Calculations on rhombohedral KAl3(SO4)2(OH)6 in #166 with revTPSS, Reuss's bound, as under hydrostatic pressure yield a K0 of 45 GPa. With rVV10, we obtain for cubic PrFe4P12 in #204 a K0 of 141 GPa. Calculations on orthorhombic Cs2Sb in #62 with DFT (r2SCAN) yield a cohesive energy of 1.89 eV/atom. With rev-vdW-DF2, we obtain for orthorhombic CsGdZnTe3 in #63 a Gd spin magnetic moment ms of 6.89 Bohr magnetons. Experimentally, Sn (Fd-3m) has a = 6.489 Å (α, diamond, below 13 C). Calculations on alpha-Sn in Fd-3m with OFR2 yield an a-axis lattice constant of 6.521 angstrom. As measured, CsBr (Pm-3m) has a = 4.296 Å (300 K). Calculations on CsCl-type caesium bromide in #221 with PBE0 yield an a-axis lattice constant of 4.351 angstrom. Measurements on CaZn2 (Imma) find a = 4.591, b = 7.337, c = 7.667 Å (on the paper's own axes). Calculations on CaZn2 in Imma with DFT (r2SCAN) yield an a-axis lattice constant of 4.530 angstrom, a b-axis length of 7.321 angstrom and a length of lattice vector c of 7.451 angstrom. Experimentally, InN (P63mc) has a bulk modulus of 125.5 GPa (wurtzite, fitted with unusually high pressure derivative 12.7, angle-dispersive X-ray diffraction). With RPA, we obtain for indium mononitride (r2SCAN-optimized structure) a K0 of 141 GPa. In the lab, BiI3 (R-3) shows a smallest direct gap of 1.96 eV (single crystal, spectroscopic ellipsometry). Calculations on rhombohedral BiI3 in R-3 (on the r2SCAN+rVV10 structure) with G0W0@r2SCAN yield a calculated minimum direct energy gap of 3.60 eV. When NaMnF3 (Pnma) is measured, the volume is 12.76 Å³/atom (diffraction). Calculations on perovskite sodium trifluoromanganate with r2SCAN+U yield a mean atomic volume of 12.6 Å^3/atom. Calculations on triclinic NaYbP2S6 in #2 (r2SCAN-optimized structure) with PBEsol with Hubbard-I f levels yield a calculated band gap of 1.40 eV. Measurements on GdPd (Cmcm) find a volume of 22.41 Å³/atom (diffraction). Calculations on orthorhombic GdPd in #63 with rVV10 yield a mean atomic volume of 23.5 Å^3/atom. Experiment gives PrB6 (Pm-3m) a volume of 10.00 Å³/atom (diffraction). With DFT-PBE, we obtain for cubic praseodymium hexaboride in #221 a mean atomic volume of 10.2 Å^3/atom. With HSEsol, we obtain for Tl-2212 (TBCCO-2212) a calculated band gap of 1.13 eV. Calculations on tetragonal iron trigallide in #136 (r2SCAN-optimized structure) with RPA yield a cohesive energy of 3.34 eV/atom. Experimentally, Ta3N5 (Cmcm) has a = 3.886, b = 10.212, c = 10.262 Å (diffraction, on the paper's own axes). With optB88-vdW, we obtain for orthorhombic tritantalum pentanitride in #63 an a-axis lattice constant of 3.895 angstrom, a b-axis length of 10.310 angstrom and a length of lattice vector c of 10.336 angstrom. In experiments on La2Zr2O7 (Fd-3m), the shear modulus is 94.2 GPa (pyrochlore, ceramic, 298 K, fully dense value, ultrasonic pulse-echo), the Young's modulus is 236.2 GPa (polycrystal, 95.5% dense, pulse-echo) and the Poisson's ratio is 0.268 (pyrochlore, 298 K, ultrasonic pulse-echo). Calculations on cubic lanthanum zirconium oxide in #227 with HSEsol yield a polycrystalline shear modulus G of 95.5 GPa, a polycrystalline Young's modulus E of 244 GPa, a ν_iso of 0.276, a single-crystal elastic constant C11 of 299 GPa, a single-crystal elastic constant C12 of 122 GPa and a single-crystal elastic constant C13 of 122 GPa. As measured, VN (Fm-3m) has a = 4.14 Å (cF8). With SCAN, we obtain for cubic vanadium(III) nitride an a-axis lattice constant of 4.151 angstrom. Experiment gives NaNO2 (Imm2) a volume of 13.92 Å³/atom (diffraction). Calculations on NaNO2 in Imm2 with B3LYP yield a mean atomic volume of 13.7 Å^3/atom. Measurements on Cu12Sb4S13 (I-43m) find a = 10.34 Å (tetrahedrite). Calculations on cubic Cu12Sb4S13 in #217 with r2SCAN+rVV10 yield an a-axis lattice constant of 10.248 angstrom. Measurements on ZrC (Fm-3m) find a volume of 12.98 Å³/atom (298 K, diffraction). With DFT-PBEsol, we obtain for cubic zirconium(IV) carbide a mean atomic volume of 12.7 Å^3/atom. As measured, CuInTe2 (I-42d) has a = 6.179, c = 12.365 Å (chalcopyrite, 298 K). With r2SCAN0, we obtain for chalcopyrite copper indium ditelluride an a-axis lattice constant of 6.218 angstrom and a length of lattice vector c of 12.459 angstrom. Calculations on vacancy-ordered double perovskite rubidium hexabromostannate(IV) with B3LYP yield a ΔEf of -1.32 eV/atom. When Cs2CdGe3S8 (P212121) is measured, a = 7.419, b = 12.51, c = 17.084 Å (293 K, diffraction, on the paper's own axes). Calculations on orthorhombic Cs2CdGe3S8 in #19 with vdW-DF-cx yield an a-axis lattice constant of 7.400 angstrom, a b-axis length of 12.268 angstrom and a length of lattice vector c of 17.079 angstrom. When B2S3 (phase not stated) is measured, the band gap is 3.7 eV. Calculations on monoclinic boron trisulfide in #14 with rVV10 yield a calculated band gap of 1.89 eV. With BLYP, we obtain for monoclinic CuHg(SeO3)2 in #14 (remark: it relaxed far from the starting structure) a ΔEf of -0.62 eV/atom. Experimentally, PbF2 (Fm-3m) has a volume of 18.02 Å³/atom (diffraction). Calculations on PbF2 in Fm-3m with vdW-DF-cx yield a mean atomic volume of 17.3 Å^3/atom. With SCAN, we obtain for Na3VB6O13 in P212121 a ΔEf of -2.58 eV/atom. With rev-vdW-DF2, we obtain for layered LiVO2 in #166 a V spin magnetic moment ms of 1.16 Bohr magnetons. Experiment gives CaS (Fm-3m) a formation enthalpy of -482 kJ/mol (cubic). Calculations on rocksalt calcium monosulfide in #225 with r2SCAN+rVV10 yield a ΔEf of -2.48 eV/atom. As measured, CrBr3 (R-3) has a saturation moment per atom of 0.75 μB (BiI3 type, saturation magnetization, easy axis c). Calculations on rhombohedral chromic bromide in #148 with MS2 yield a net magnetic moment μ of 0.75 Bohr magnetons per atom. As measured, LiZnN (F-43m) has a = 4.877 Å (fluorite type). With LAK, we obtain for cubic lithium zinc nitride in #216 an a-axis lattice constant of 4.924 angstrom.